DFT results

TaNbAs₂ (Imm2) was studied in optB88-vdW, where its G_H equals 88.46 GPa, its E_VRH equals 225.6 GPa, its Voigt-Reuss-Hill Poisson ratio ν_VRH equals 0.275, its aggregate compressional wave velocity V_P equals 5.397 km s⁻¹, its transverse wave speed c_T in a polycrystalline solid equals 3.005 km s⁻¹ and its Debye temperature derived from elastic moduli equals 380.4 K.
K2Li8TaNbO10 (P1) (+0.8% biaxial strain in the (010) plane) was studied in LDA, where its hole effective mass (harmonic mean over directions) equals 2.156 m_e, its ΔE vs. the undeformed cell equals 0.663 meV per atom and its direction-averaged in-plane stress σ_ip (positive for tension) equals 1.487 GPa.
NaCl-type SnSb (-0.5% strain applied along the [001] axis) was studied in SCAN, where its calculated band-gap energy equals 0.00 eV. When unstrained SnSb (alloy, R-3m) is measured, the band gap is 0 eV (metallic, no gap).
Within PET-MAD-S 1.6 (machine-learned potential), Hg₆STe₅ (P4̄m2) is found to have a V/N of 33.8 Å³/atom.